Computed values

Ti₂GeO₆ in P4₂/mnm | r2SCAN+rVV10 | volume 10.0 Å³/atom
iron copper germanide (Fe₂CuGe) in P3̄m1 | r2SCAN meta-GGA | volume 12.6 Å³/atom
Si₃O₄N₂H₂ in I4̄2m | r2SCAN meta-GGA | volume 14.9 Å³/atom
NiGaSbS₄ in Pbca | r2SCAN+rVV10 | volume 19.3 Å³/atom
rubidium dysprosium aluminum oxide (RbDy₂AlO₅) in P2₁/c | r2SCAN meta-GGA | volume 16.6 Å³/atom
gold molybdenum telluride (Au₄MoTe₄) in P1̄ | r2SCAN+rVV10 | volume 23.8 Å³/atom
copper titanium oxide (Cu₂TiO₅) in C2/c | r2SCAN meta-GGA | volume 10.0 Å³/atom
Mg2TaN3 in C2/m | B3LYP | volume 10.6 Å³/atom
AuSb2O6 in P-1 | r2SCAN+rVV10 | volume 11.9 Å³/atom
tantalum iridium selenide (TaIrSe₄) in Pmn2₁ | r2SCAN+rVV10 | volume 21.9 Å³/atom
copper cadmium oxide (CuCdO₂) in P2/c | HSE06 hybrid DFT | volume 11.7 Å³/atom
ZnIn2SnO6 in Ibca | r2SCAN+rVV10 | volume 12.3 Å³/atom
barium cobalt sulfide (Ba₄CoS₅) in Pmc2₁ | r2SCAN meta-GGA | volume 29.4 Å³/atom
platinum tungsten chloride (PtWCl₆) in P3̄ | r2SCAN+rVV10 | volume 22.8 Å³/atom
Ni4Co3V9C36Cl32 in P1 | r2SCAN+rVV10 | volume 16.3 Å³/atom
B1 InN | r2SCAN meta-GGA | volume 12.6 Å³/atom [lab value: InN (P63mc): volume 15.39 Å³/atom (diffraction)]
Mn3PtB in Pm-3m | r2SCAN meta-GGA | volume 13.2 Å³/atom
hafnium tin oxide (HfSn₃O₅) in P2₁/c | r2SCAN+rVV10 | volume 15.2 Å³/atom
K₅Ag₄TbCu₄F₃₂ in P4 | HSE06 hybrid DFT | volume 16.3 Å³/atom
MgInN in P2221 | r2SCAN meta-GGA | volume 18.1 Å³/atom
Mn-Ag compound Mn₂Ag in I4/mmm | r2SCAN meta-GGA | volume 15.7 Å³/atom
Cs-Li-In-Sn compound Cs₄LiInSn₃ in Cc | r2SCAN meta-GGA | volume 44.6 Å³/atom
Mn₃AgAsTe₂ in P4/nmm | r2SCAN+rVV10 | volume 24.4 Å³/atom
Bi2GeSe5 in P-3m1 | r2SCAN+rVV10 | volume 28.9 Å³/atom